Q: What does r2SCAN give for the (113) surface of Ta2WRe [Cmmm]?
A: The WF is 4.54 eV.

Q: What does r2SCAN give for K2CuVSe2S2 [C2]?
A: The calculated density is 3.27 g cm⁻³, the decomposition energy (negative if stable) is 8 meV per atom and the energy of cohesion is 3.78 eV per atom.

Q: What does r2SCAN give for GaAl4 [R-3m, rhombohedral]?
A: The modulus of rigidity (G) is 26 GPa and the Young modulus is 71 GPa.

Task: estimate the HSE06 result for Cu3TiTe3I [R3m, rhombohedral].
Answer: calculated band-gap energy 1.49 eV

Task: estimate the HSE06 result for CsBi(CO3)2 [P21, monoclinic].
Answer: maximum IR mode intensity calculated with HSE06 2247 km/mol per formula unit, total IR intensity per unit volume (HSE06) 40.59 km/mol per Å³ and fraction of the total IR intensity in the strongest line (HSE06) 29 %

Task: estimate the r2SCANh, of the electrons alone, at long wavelengths result for Zn5Si3P6Te2 [I-43m, cubic].
Answer: birefringence Δn 0.000 and real part of the refractive index 2.990

Q: What does r2SCAN give for a (12-30)-oriented surface of ZrNb6 [R-3, rhombohedral]?
A: The surface energy γ is 2.21 J/m².

Task: estimate the r2SCAN+rVV10 result for KInSb4 [Fdd2, orthorhombic].
Answer: formation enthalpy -0.22 eV per atom

Task: estimate the r2SCAN+rVV10 result for Zn2AuInTe4 [I-4, tetragonal].
Answer: atomic volume 30.4 Å³/atom

Task: estimate the r2SCAN result for GaIrSe3 [R3m, rhombohedral].
Answer: high-frequency dielectric constant ε_∞ (r2SCAN) 11.18

Task: estimate the G0W0@r2SCAN result for Ca5AsS4 [I4/m, tetragonal].
Answer: G0W0/r2SCAN relative band narrowing at E_F 4 %, G0W0 occupied bandwidth (r2SCAN starting point) 4.07 eV and quasiparticle residue Z_F at the Fermi surface in G₀W₀ starting from r2SCAN 0.49

Task: estimate the G0W0@r2SCAN, with spin-orbit coupling where it matters, at 300 K result for Bi2Mg6Al3SbTe6 [P31m] (start: r²SCAN, carriers: holes).
Answer: valence-band density of states mass from G₀W₀ 0.54 m0

Task: estimate the r2SCAN result for coesite (SiO2) [C2/c] (temperature: 600).
Answer: phonon thermal conductivity along the c axis at 600 K from r2SCAN Boltzmann transport calculations 4.99 W m⁻¹ K⁻¹

Q: What does r2SCAN give for Cd4SnAs2Se3 [I-4m2, tetragonal] (temperature: 300)?
A: The phonon thermal conductivity along the c axis at 300 K from r2SCAN Boltzmann transport calculations is 4.27 W m⁻¹ K⁻¹.

Task: estimate the r2SCAN+rVV10 result for GeSi2As3 [Cmc21, orthorhombic].
Answer: compression modulus 37 GPa

Task: estimate the HSEsol result for CsAgZnTiS4 [P2].
Answer: ε_s 6.2

Task: estimate the r2SCAN result for YOs2 [Fd-3m].
Answer: calculated density 14.51 g cm⁻³, energy of cohesion 7.07 eV per atom and DOS at the Fermi level 1.046 per eV per atom

Q: What does PBEsol give for K5AlO4 [Pbca] (temperature: 300)?
A: The phonon thermal conductivity κ_ph in the best heat-conducting direction at 300 K (Boltzmann transport, PBEsol functional) is 0.87 W m⁻¹ K⁻¹, the average κ_L at 300 K without isotope scattering (PBEsol, phonon BTE) is 0.82 W m⁻¹ K⁻¹, the 4ph share of the total scattering rate of heat-carrying phonons in a PBEsol phonon BTE calculation at 300 K is 14.1 %, the phonon mean free path at 50% cumulative lattice thermal conductivity at 300 K (BTE, PBEsol) is 11.9 nm, the lattice thermal conductivity along the a axis at 300 K from the Boltzmann transport equation with the PBEsol functional is 0.80 W m⁻¹ K⁻¹ and the PBEsol phonon thermal conductivity in the b direction at 300 K from Boltzmann transport theory is 0.87 W m⁻¹ K⁻¹.

Q: What does r2SCAN give for a (20-25)-oriented surface of Li4ZnGa2 [R-3m, rhombohedral]?
A: The surface energy γ is 0.71 J/m².

Task: estimate the HSE06 result for Ag2Zr(PO4)2 [P-3, trigonal].
Answer: calculated smallest direct gap 4.91 eV

Task: estimate the Boltzmann equation in r2SCAN+rVV10 result for Ag2CoSnS4 [I-4, tetragonal] (temperature: 300).
Answer: r2SCAN+vdW average phonon linewidth-to-frequency ratio at 300 K 3.2 % and Wigner coherence term as a fraction of the total lattice thermal conductivity at 300 K (r2SCAN, Boltzmann transport) 11.24 %

Q: What does r2SCAN give for Mg4CuAg3Sb4 [Cc]?
A: The formation enthalpy is -0.26 eV per atom.

Q: What does r2SCAN give for L12 Mg3In [Pm-3m]?
A: The calculated density is 3.51 g cm⁻³, the decomposition energy (negative if stable) is -7 meV per atom, the energy of cohesion is 1.99 eV per atom and the DOS at the Fermi level is 0.37 per eV per atom.

Task: estimate the r2SCAN result for ScBeB [P63/mmc, hexagonal].
Answer: calculated density 3.09 g cm⁻³, decomposition energy (negative if stable) 136 meV per atom, energy of cohesion 5.07 eV per atom and DOS at the Fermi level 0.38 per eV per atom

Q: What does HSE06 give for CsCuGeSe3 [Fddd, orthorhombic]?
A: The net magnetization is 0.00 μB per atom.

Task: estimate the r2SCAN result for In3Se2S2 [C2/m, monoclinic].
Answer: calculated density 5.60 g cm⁻³, decomposition energy (negative if stable) 54 meV per atom, energy of cohesion 3.27 eV per atom and DOS at the Fermi level 0.17 per eV per atom

Task: estimate the r2SCAN+rVV10 result for In3BO3 [P63/m, hexagonal].
Answer: atomic volume 15.6 Å³/atom

Q: What does PBEsol give for YMg5Rh [Cmcm, orthorhombic]?
A: The net magnetization is 0.00 μB per atom.

Q: What does r2SCAN give for TiV2Ni6 [Immm, orthorhombic]?
A: The modulus of rigidity (G) is 71 GPa and the Young modulus is 191 GPa.

Task: estimate the r2SCAN result for a (0001)-oriented surface of BaLaNb2O3N3 [R3, rhombohedral] (remark: may be polar).
Answer: surface energy γ 1.80 J/m²

Q: What does r2SCAN+rVV10 give for PbInSeI [Pmn21, orthorhombic]?
A: The atomic volume is 32.3 Å³/atom.

Q: What does r2SCAN+U give for TiO2-OI?
A: The atomic volume is 9.3 Å³/atom.
Measurements on it find a volume of 10.72 Å³/atom (diffraction).